DFT results

## LaYMnRh2 [Pmmn]
r²SCAN results
DOS within ~0.4 eV of E<sub>F</sub>: 0.666 states/eV per atom
spin polarization around the Fermi energy: -15.79 %
maximum atom-resolved spin moment: 4.021 μ_B
energy relative to the ordered Pmmm structure: -6.945 meV per atom

## BaAg2 [P6/mmm]
PET-OMat-S (machine-learned potential) results
VRH shear modulus G: 13.77 GPa
Young's modulus (Voigt–Reuss–Hill average): 35.98 GPa
elastic modulus C<sub>11</sub>: 57.07 GPa
elastic modulus C<sub>12</sub>: 32.31 GPa
elastic modulus C<sub>13</sub>: 20.71 GPa
elastic modulus C<sub>33</sub>: 33.69 GPa

## VNiPd [Pmmn]
r²SCAN results
ρ: 9.397 g/cm³
average nearest-neighbor distance: 2.510 Å
lattice constant a: 3.648 Å
unit cell dimension b: 7.954 Å
length of lattice vector c: 5.263 Å
mean distance between the vanadium site and the 12 closest atoms: 2.618 Å

## monoclinic Sr<sub>2</sub>Zn<sub>2</sub>As<sub>3</sub> [C2/m, no. 12]
HSE results
calculated bandgap energy: 0.7 eV

## A15 V<sub>3</sub>Si, uniaxial strain ε = -1.5% along [111]
GGA-PBEsol results
DOS within ~0.2 eV of E<sub>F</sub>: 1.475 states/eV per atom
strain-induced change in total energy: 1.542 meV per atom
uniaxial stress σ (positive in tension): -2.880 GPa

## monoclinic Hg<sub>3</sub>SnSe<sub>2</sub>Br<sub>6</sub> [C2/m, no. 12]
PET-MAD-S 1.6 (machine-learned potential) results
enthalpy of formation: -0.7 eV per atom

## tetragonal Sr<sub>2</sub>CoPd<sub>3</sub>Ge<sub>4</sub> [P-4m2, no. 115]
r²SCAN results
DOS within ~0.2 eV of E<sub>F</sub>: 0.482 states/eV per atom
spin polarization around the Fermi energy: -3.29 %
maximum atom-resolved spin moment: 1.522 μ_B

## rhombohedral BiCuO<sub>2</sub> [R-3m, no. 166]
MACE-MPA-0 (machine-learned potential) results
remark: without LO-TO splitting
highest optical phonon frequency at Γ: 566 1/cm

## orthorhombic MgZn<sub>4</sub>S<sub>4</sub>Se [Imm2, no. 44]
PET-MAD-S 1.6 (machine-learned potential) results
remark: without LO-TO splitting
highest optical phonon frequency at Γ: 396 1/cm

## Li7TaO6 [R3], +2.25% shear strain between [0001] and [11-20]
r²SCAN results
median optical excitation energy: 9.721 eV
strain-induced change in total energy: 1.176 meV per atom
τ: 1.929 GPa

## triclinic C<sub>8</sub>H<sub>6</sub>F<sub>3</sub>NO [P-1, no. 2], under an applied pressure of 3 GPa
PET-OMat-S+D3(BJ) (machine-learned potential) results
average volume per atom: 8 Å^3/atom
observed: C8H6F3NO (P-1) at ambient pressure: volume = 10.30 Å³/atom (150 K, diffraction)

## tetragonal Sr<sub>2</sub>PdCd [P4/mmm, no. 123]
PET-MAD-S 1.6 (machine-learned potential) results
remark: without LO-TO splitting
highest optical phonon frequency at Γ: 140 1/cm

## orthorhombic LaAlO<sub>3</sub> [Imma, no. 74], with the lattice vectors of LaVO<sub>3</sub>
GGA-PBEsol results
calculated bandgap energy: 3.7 eV
observed: unstrained LaAlO3 (R-3c): band gap = 5.6 eV (single crystal, optical measurement)

## trigonal TiTaNbMo<sub>6</sub> [P312, no. 149], (0001) biaxial strain, ε = +1.5%
SCAN results
DOS within ~0.2 eV of E<sub>F</sub>: 0.725 states/eV per atom

## tetragonal Cd<sub>2</sub>ScPd<sub>3</sub> [P4/mmm, no. 123]
GGA-PBEsol results
remark: without LO-TO splitting
highest optical phonon frequency at Γ: 253 1/cm

## monoclinic Pb<sub>3</sub>Sn<sub>2</sub>HgS<sub>6</sub> [C2/m, no. 12]
r²SCAN results
calculated bandgap energy: 0.4 eV

## Zn2CdHg4STe6 [Cm]
r²SCAN results
enthalpy of formation: -0.3 eV per atom

## tetragonal EuAgTeF [P4/nmm, no. 129]
GGA-PBEsol results
enthalpy of formation: -1.9 eV per atom

## rhombohedral Pb<sub>3</sub>GeSe<sub>4</sub> [R-3m, no. 166]
rVV10 results
average volume per atom: 31 Å^3/atom

## monoclinic C<sub>6</sub>H<sub>4</sub>BCl<sub>3</sub>N<sub>2</sub>Se [C2/m, no. 12]
rVV10 results
remark: doubtful
orientationally averaged effective hole mass (harmonic average): 2.356 m_e

## CdBi2S4 [R-3m], +0.75% uniaxial strain along [1-100]
r²SCAN+D3(BJ) results
orientationally averaged effective hole mass (harmonic average): 1.426 m_e
strain-induced change in total energy: 0.300 meV per atom
uniaxial stress σ (positive in tension): 0.579 GPa

## tetragonal Y<sub>4</sub>AuZn [P4/mmm, no. 123]
MACE-MPA-0 (machine-learned potential) results
bulk modulus B: 52 GPa

## tetragonal Mg<sub>4</sub>Mo<sub>2</sub>N [I4/mmm, no. 139]
GGA-PBEsol results
DOS within ~0.2 eV of E<sub>F</sub>: 0.543 states/eV per atom

## monoclinic TiCo<sub>2</sub>Al<sub>5</sub> [P2/m, no. 10]
HSE results
average volume per atom: 14 Å^3/atom